Calculated properties

PET-OMAD-S (machine-learned potential) run on coldwellite (Ag2Pd3S) finished: formation energy = -0.22 eV per atom
DFT-PBEsol run on AgInSe2 [R-3m, rhombohedral], Cl_Se defect, 1 out of 26 finished: density of states within about 0.4 eV of the Fermi level = 0.316 states/eV per atom
SOGGA run on Ti3Nb2Ru5 [P4/mmm], (110) surface, 4.3 Å film (remark: doubtful) finished: density of states within about 0.2 eV of the Fermi level = 0.681 states/eV per atom
DFT-HSE06 run on AuK5O2Te [P4/mmm], neutral Te-on-Au antisite defect, 36-atom cell finished: calculated widest gap near the Fermi level = 2.146 eV, calculated gap between filled and empty levels = 0.000 eV, net spin moment of the cell = 1 μB, largest spin moment on one atom = 0.237 μB
DFT-HSE06 run on FeNbNi2 (100) [I4/mmm, tetragonal], film 9.0 angstroms in thickness finished: net magnetic moment = 0.64 μB per atom
SCAN+rVV10 run on CaGe2O5 [P-1, triclinic], Ta_Ca defect, 1 out of 4 finished: calculated widest gap near the Fermi level = 1.851 eV, calculated gap between filled and empty levels = 0.427 eV
DFT-r2SCAN run on CoCuNi2Pt [C2, monoclinic] finished: volume = 11.9 Å³ per atom
HISS run on Ca3Mg4Y2 [P-3m1, trigonal] finished: density of states within about 0.2 eV of the Fermi level = 0.642 states/eV per atom
HSEsol run on ScZr5Rh6 [Cmmm], (010) surface, 6.9 Å film (remark: doubtful: it includes the strain energy of another functional's geometry) finished: surface energy = 1.68 J/m²
DFT-HSE06 run on Cu3Nb2O8 [P-1, triclinic] (remark: not the ground state) finished: calculated gap between filled and empty levels = 2.872 eV, largest spin moment on one atom = 0.761 μB [measured: ordered moment = 0.89 μB (triclinic, polar helicoidal magnetic phase, powder, for Cu, 1.6 K)]
DFT-r2SCAN run on AlCu3Ti2 [P63/mmc, hexagonal] finished: formation energy = -0.28 eV per atom
vdW-DF2 run on Cr3InTe8V [R3m, rhombohedral], Va_Te^{×} defect (next to 3 Cr), vs. pure elements, 26 atoms/cell (remark: doubtful: it includes the strain energy of another functional's geometry) finished: formation energy = 1.69 eV
MVS run on α-MoO3, Au_Mo defect, dopant: Au, 12.5% finished: net spin moment of the cell = 1.022 μB, largest spin moment on one atom = 0.809 μB
DFT-r2SCAN run on C6Ta5W (100) [C2/m, monoclinic], film 14.1 angstroms in thickness finished: work function = 4.08 eV
HSE12 run on AgSbS2 [P2/c], (100) surface, 9.8 Å film finished: calculated band gap = 2.11 eV [measured: bulk AgSbS2 (phase not stated): band gap = 1.72 eV]
SCAN+rVV10 run on Ni2Si4TaTi [Pmm2, orthorhombic] finished: volume = 13.1 Å³ per atom